crystal, space group, method, V/N [Å³/atom], experimental value
calcium bromide chloride (CaBrCl), P4/nmm, r2SCAN, 30.9, -
Sc2CBr2, R-3m, optB86b-vdW, 19.8, -
NaCaSb3O9, R-3, r2SCAN, 13.2, -
NaAg2, Fd-3m, r2SCAN, 20.7, volume 20.72 Å³/atom (diffraction)
CsLiWO4, F-43m, rev-vdW-DF2, 21.8, -
Ni3RhAs2, P4mm, r2SCAN, 12.8, -
monoclinic lithium sulfate, -, r2SCAN, 11.7, volume 11.70 Å³/atom (diffraction)
potassium ferrate(V) (K3FeO4), I-42m, r2SCAN+U, 20.0, K3FeO4 (Pnma): volume 17.15 Å³/atom (diffraction)
EuHfP2, R-3m, r2SCAN, 21.4, -
Th2N2ICl, P4mm, r2SCAN, 23.3, -
gamma-pentaniobium trisilicide, -, r2SCAN, 16.2, Nb5Si3 (I4/mcm): volume 15.91 Å³/atom (diffraction)
Pd5Pb4, P-3m1, r2SCAN+rVV10, 20.8, -
Pb2PtBr6, P2_1/c, r2SCAN+rVV10, 29.2, -
LaHCl, P4/nmm, r2SCAN, 19.4, -
CsSiN2H, Cmce, r2SCAN+rVV10, 15.3, -
EuPb2Sb2, P-3m1, r2SCAN+rVV10, 34.7, -
BaBe4O5, C2/m, r2SCAN, 9.3, -
Ba3Al2Si2, Immm, PBE, 31.5, volume 29.86 Å³/atom (diffraction)
Rb2Sr6Pd, P-3m1, r2SCAN+rVV10, 55.0, -
LuPtP, P-6m2, r2SCAN, 18.2, -
BeZnAl6As8, P3m1, r2SCAN, 22.1, -
Nb7B4C4, Immm, r2SCAN, 10.9, volume 10.91 Å³/atom (diffraction)
LuFe2SiC, Cmcm, r2SCAN, 13.0, -
LuIn3, Pm-3m, PBE, 24.5, volume 23.59 Å³/atom (diffraction)